First-principles data

| compound | space group | case | method | remark | calculated E_g [eV] | experimental value |
|---|---|---|---|---|---|---|
| α-GeTe | R3m | - | revTPSS | - | 0.5 | optical gap = 0.8 eV (crystalline, approximate absorption edge, probably Burstein-shifted above the true gap) |
| InAl3P2As2 | P-4m2 | - | GW (G₀W₀@PBE) | - | 1.9 | - |
| half-Heusler YPtSb | - | - | LDA (VWN) | doubtful: the gap is so narrow that the bands may be crossed or inverted | 0.0 | band gap = 0.16 eV (high-temperature resistivity) |
| IrPt | P4/mmm | - | GGA-PBE | - | 0.0 | - |
| SnSi3 | R3m | - | HSE06@PBE | - | 0.6 | - |
| diamond cubic Sn | - | - | WC | - | 0.0 | band gap = 0 eV (at an unstated temperature) |
| GaAlN2 | R3m | pressurized to 4.5 GPa | GW (G₀W₀@PBEsol) | - | 4.3 | - |
| Nb2Si2CN | P4mm | - | r2SCAN meta-GGA | - | 0.0 | - |
| WV2Ru | Fm-3m | on the lattice of WMo2Ru | GGA-PBE | - | 0.0 | - |
| CdZnTe2 | P3m1 | - | r2SCAN meta-GGA | - | 1.3 | - |
| BeZnSeTe | P3m1 | biaxially strained by -1.5% in the (0001) plane | mBJ | - | 2.6 | - |
| TiTaAl2 | I4/mmm | - | GGA-PBE | - | 0.0 | - |
| c-BN | - | biaxially strained by +2% in the (001) plane | non-SCC DFTB (tight binding) | - | 8.3 | unstrained BN (zincblende, F-43m): band gap = 6.4 eV (300 K) |
| Al2PAs | P3m1 | under biaxial strain of +2.4% in the (11-20) plane, other dimensions fixed | GW (G₀W₀@PBE) | - | 2.2 | - |
| antifluorite Li2Te | Fm-3m | -1.2% axial strain in the [111] direction | HSE06 hybrid DFT | - | 3.5 | - |
| MgSiS3 | R-3 | - | mBJ | - | 2.5 | - |
| hexagonal K3Sb | - | - | HSE06@PBE | - | 0.9 | band gap = 1.1 eV (hexagonal, n-type photocathode) |
| antifluorite K2S | - | pressurized to 1.5 GPa | TASK | - | 5.3 | - |
| rock-salt LiH | - | - | DFT-LDA | - | 2.5 | - |
| SiC | P-6m2 | biaxially strained by -1% in the (0001) plane | GFN1-xTB (tight binding) | doubtful: it relaxed to a cell whose proportions differ from the given one's by over 8% | 2.3 | unstrained SiC (6H, P63mc): band gap = 3.02 eV (low temperature) |
| NaNCO | R3m | biaxially strained by -1.5% in the (0001) plane | WC | - | 4.5 | - |
| Ga2AlP2Sb | I-4m2 | - | r2SCAN meta-GGA | - | 0.9 | - |
| TlYS2 | R-3m | in the unit cell of KYS2 | GGA-PBEsol | - | 1.3 | - |
| Ba4S3O | Pm-3m | - | HSE06@PBE | - | 2.9 | - |